{"compound": "SnVO4", "space_group": "#30", "method": "DFT (LDA)", "largest local magnetic moment (spin contribution) [μB]": 0.935}
{"compound": "ScLiBa2O4", "space_group": "#123", "system": "+1% biaxial strain in the (001) plane, other dimensions held", "method": "DFT-PBEsol", "remark": "doubtful", "elastic strain energy [meV/atom]": 1.997}
{"compound": "Li2Si", "space_group": "R-3m", "system": "-1% uniaxial strain along [0001]", "measured": "unstrained Li2Si (C2/m): density 1.364 g/cm³", "method": "DFT-PBEsol", "lattice constant a [Å]": 4.339, "cell parameter along the c axis [Å]": 18.21, "theoretical density [g/cm^3]": 1.408, "average nearest-neighbor distance ⟨d_NN⟩ [Å]": 2.493, "shortest Li nearest-neighbour distance [Å]": 2.603, "maximum distance from Li to its first-shell neighbors [Å]": 3.147}
{"compound": "SnO", "system": "sheet, +6% biaxial strain in its plane", "method": "DFT-PBE", "elastic strain energy [meV/atom]": 48.87, "mean in-plane 2D stress (positive = tensile) [N/m]": 3.152}
{"compound": "In9ScLa2", "space_group": "#164", "system": "+3% biaxial strain in the (0001) plane", "method": "SevenNet-l3i5 (machine-learned potential)", "elastic strain energy [meV/atom]": 8.865, "average in-plane normal stress (+ tensile, − compressive) [GPa]": 1.754}
{"compound": "SrAg2Si2", "space_group": "I4/mmm", "system": "+3% biaxial strain in the (001) plane", "method": "PBE+D3", "remark": "doubtful", "elastic strain energy [meV/atom]": 11.33}
{"compound": "fluorite-type LuH2", "space_group": "#225", "measured": "Debye temperature 361 K", "method": "DFT (r2SCAN)", "elastic stiffness coefficient c44 [GPa]": 87.85, "polycrystalline Poisson's ratio ν (Hill average)": 0.204, "longitudinal sound velocity v_l (polycrystalline) [km/s]": 4.601, "isotropic aggregate V_S [km/s]": 2.805, "θ_D^el [K]": 421.6}
{"compound": "SnMoS4", "space_group": "P-3m1", "method": "rev-vdW-DF2", "density of states within about 0.2 eV of the Fermi energy [states/eV per atom]": 0.237}
{"compound": "W2Nb2S7Se", "space_group": "#6", "system": "-1.2% uniaxial strain along [100]", "method": "PBE+D3(BJ)", "lattice constant a [Å]": 5.558, "cell parameter along the b axis [Å]": 3.250, "cell parameter along the c axis [Å]": 12.06, "theoretical density [g/cm^3]": 6.532, "average nearest-neighbor distance ⟨d_NN⟩ [Å]": 2.427, "shortest Se nearest-neighbour distance [Å]": 2.538}
{"compound": "V3IrO6", "space_group": "#160", "method": "rSCAN", "remark": "doubtful: it includes the strain energy of another functional's geometry", "ΔE_f [eV/atom]": -1.65}
{"compound": "Si2GeC", "space_group": "P-4m2", "system": "-0.8% uniaxial strain along [110]", "method": "GFN1-xTB (tight binding)", "density of states within about 0.2 eV of the Fermi energy [states/eV per atom]": 0.110, "elastic strain energy [meV/atom]": 0.436, "tension-positive uniaxial stress [GPa]": -0.984}
{"compound": "Al2Ni2CoTa", "space_group": "#38", "method": "DFT (r2SCAN)", "computed band gap E_g [eV]": 0.00}
{"compound": "GaS", "space_group": "#160", "measured": "GaS (hexagonal layered, P63/mmc): smallest direct gap 3.1 eV", "method": "PBE0@PBE", "computed minimum direct energy gap [eV]": 3.157}
{"compound": "Ni", "space_group": "#227", "system": "at 4.5 GPa", "measured": "Ni (Fm-3m) at ambient pressure: volume 10.94 Å³/atom (293 K, diffraction)", "method": "SevenNet-0 (machine-learned potential)", "cell volume per atom [Å3/atom]": 10.3}
{"compound": "Sn3InAu", "space_group": "#9", "system": "+0.5% biaxial strain in the (100) plane", "method": "revPBE", "cell volume per atom [Å3/atom]": 27.4}
{"compound": "Ta2Se5", "space_group": "#65", "method": "DFT (r2SCAN)", "density of states within about 0.2 eV of the Fermi energy [states/eV per atom]": 0.567}
{"compound": "AlGa2BN2As2", "space_group": "#156", "method": "DFT-PBE", "cell volume per atom [Å3/atom]": 15.0}
{"compound": "B2 AgCd", "method": "PW91", "density of states within about 0.2 eV of the Fermi energy [states/eV per atom]": 0.251, "Fermi velocity averaged over the Fermi surface [10⁵ m/s]": 15.62}
{"compound": "Al3Ga3Y2N8", "space_group": "#6", "system": "on the lattice of In2Ga3Al3N8", "method": "DFT-PBE", "hole effective mass (harmonic mean over directions) [m_e]": 0.742}
{"compound": "Sr2ZrPbO6", "space_group": "P4/mmm", "method": "DFT-PBE", "elastic stiffness coefficient c33 [GPa]": 259.4, "elastic stiffness coefficient c44 [GPa]": 59.87, "polycrystalline Poisson's ratio ν (Hill average)": 0.270, "longitudinal sound velocity v_l (polycrystalline) [km/s]": 6.026, "isotropic aggregate V_S [km/s]": 3.381, "θ_D^el [K]": 453.5}
{"compound": "La2RuAlO6", "space_group": "P4/mmm", "system": "at 4 GPa", "method": "DFT-PBE", "density of states within about 0.2 eV of the Fermi energy [states/eV per atom]": 0.277, "spin polarization around the Fermi energy [%]": 1.54}
{"compound": "Te", "space_group": "Pm-3m", "measured": "Te (P3221): volume 33.77 Å³/atom (diffraction)", "method": "PW91+SOC", "cell volume per atom [Å3/atom]": 33.1}
{"compound": "GeBiGaTe4", "space_group": "I-4m2", "method": "PET-MAD-S 1.6 (machine-learned potential)", "cell volume per atom [Å3/atom]": 30.4}
{"compound": "cubic perovskite BaMoO3", "space_group": "Pm-3m", "method": "SevenNet-l3i5 (machine-learned potential)", "cell volume per atom [Å3/atom]": 14.3}